{"formula": "monoclinic ordered Sn0.5Ge0.25Si0.25O2", "sg": "C2, monoclinic", "xc": "MACE-MPA-0 (machine-learned potential)", "volume [Å³ per atom]": 18.2}
{"formula": "triclinic H5As3O10", "sg": "P-1, triclinic", "xc": "MACE-MPA-0+D3(BJ) (machine-learned potential)", "volume [Å³ per atom]": 10.7, "observed": "volume = 10.29 Å³/atom (diffraction)"}
{"formula": "hexagonal ordered W0.75Mo0.25Te2", "sg": "P-6m2, hexagonal", "case": "V(Te) (q = 0) (site 3 of 4), 36-atom supercell, elemental reference states", "xc": "PET-OMat-S (machine-learned potential)", "remark": "doubtful: it includes the strain energy of another functional's geometry", "defect formation energy [eV]": 2.68}
{"formula": "MgZnSSe", "sg": "R3m", "case": "(11-20) surface, 6.0 Å film", "xc": "r2SCAN meta-GGA", "surface energy [J/m²]": 0.50}
{"formula": "delafossite CuRhO2(11-20) surface", "sg": "R-3m, rhombohedral", "case": "6.1 Å thick", "xc": "r2SCAN meta-GGA", "ionization potential [eV]": 4.64}
{"formula": "rhombohedral ordered Hg0.4Mg0.6S0.8Se0.2(11-20) surface", "sg": "R3m, rhombohedral", "case": "4.1 Å thick", "xc": "DFT (PBEsol)", "mean distance to the nearest neighbour [Å]": 2.413, "distance between the film's outermost nuclei [Å]": 3.024, "shortest distance between two atoms [Å]": 2.366}
{"formula": "trigonal BiBr3", "sg": "P-31m, trigonal", "case": "atomically thin sheet, layer count 2", "xc": "PBE+D3(BJ)", "mean electron mass [electron masses]": 0.47}
{"formula": "cubic SiAs2", "case": "Te(As), 1 out of 16", "xc": "DFT (PBEsol)", "density of states within about 0.4 eV of the Fermi level [states/eV per atom]": 0.229}
{"formula": "monoclinic ordered Sn0.5Si0.5O2", "sg": "P2_1, monoclinic", "case": "N(O) (site 1 of 4), 1 out of 16", "xc": "r2SCAN meta-GGA", "net spin moment of the cell [μB]": 1, "largest spin moment on one atom [μB]": 0.619}
{"formula": "GeTiO3", "sg": "R-3", "xc": "GLLB-SC", "calculated smallest direct gap [eV]": 2.461}
{"formula": "tetragonal WRe2O9", "sg": "P4/mmm, tetragonal", "xc": "r2SCAN meta-GGA", "density of states within about 0.4 eV of the Fermi level [states/eV per atom]": 0.152}
{"formula": "BiSbTe3", "sg": "R3m", "case": "sheet, 1 layer", "xc": "DFT (PBEsol)", "calculated smallest direct gap [eV]": 1.014}